Computed values

Crystal, Symmetry, System, Method, Remark, E_f [eV per atom], experiment
Ga3VTi4, No. 139, -, optB88-vdW, doubtful: it includes the strain energy of another functional's geometry, -0.38, -
Zn3Hg3Se4Te2, No. 8, -, hybrid DFT (HSE06), -, -0.50, -
Fe3Si, No. 225, spins ferromagnetic, RPA@PBEsol, doubtful: it includes the strain energy of another functional's geometry, -0.22, "Fe3Si (Fm-3m): formation enthalpy = -103 kJ/mol (at 298 K, by metal solution calorimetry)"
AuGdMg2, No. 139, -, DFT-PBEsol, -, -0.32, -
Sr2Pt3CuSn4, P-4m2, -, DFT-PBEsol, -, -0.70, -
TaMo3S8, Imm2, -, r²SCAN+D3(BJ)-ATM, doubtful: it includes the strain energy of another functional's geometry, -1.11, -
Mn6S3SeTe2, No. 8, -, DFT (LDA), doubtful: it includes the strain energy of another functional's geometry, 0.08, -
Ag3Au4Zr2, No. 12, -, hybrid DFT (HSE06), -, -0.31, -
LuLaGeN2O2, No. 156, -, DFT (r2SCAN), -, -1.94, -
Ti13Ba2O22, No. 64, -, DFT (LDA), doubtful: it includes the strain energy of another functional's geometry, -3.39, -
Cr2Ca2O5, No. 123, -, DFT (r2SCAN), not the ground state, -2.61, -
SnTl2F6, No. 225, -, DFT-PBEsol, -, -2.20, -
Zr3HfBa6O14, No. 38, -, DFT (r2SCAN), -, -3.55, -
HfLa2MgO6, No. 146, -, DFT-PBEsol, -, -3.46, -
ReSeTe, No. 2, -, r²SCAN+D3(BJ), doubtful: it includes the strain energy of another functional's geometry, -0.31, -
SnTa2Te3S3, No. 8, -, r²SCAN+D3(BJ), -, -0.65, -
Al2Ag2SeS3, No. 5, -, PET-MAD-S 1.6 (machine-learned potential), -, -0.88, -
MgZnSnAl2, I4mm, -, DFT (r2SCAN), -, 0.06, -
MoTi2Te6, No. 187, -, r²SCAN+rVV10, -, -0.56, -
Ni5Fe7, No. 25, -, DFT-PBEsol, -, 0.02, -
Fe2YN6, No. 191, -, WC, doubtful: it includes the strain energy of another functional's geometry, -0.19, -
W2VSe4Te2, No. 156, -, DFT (r2SCAN), doubtful: it includes the strain energy of another functional's geometry, -0.49, -
BiNiO3, R3m, -, rSCAN, doubtful: it includes the strain energy of another functional's geometry, -1.16, -
InGeP, No. 8, -, DFT (r2SCAN), -, 0.14, -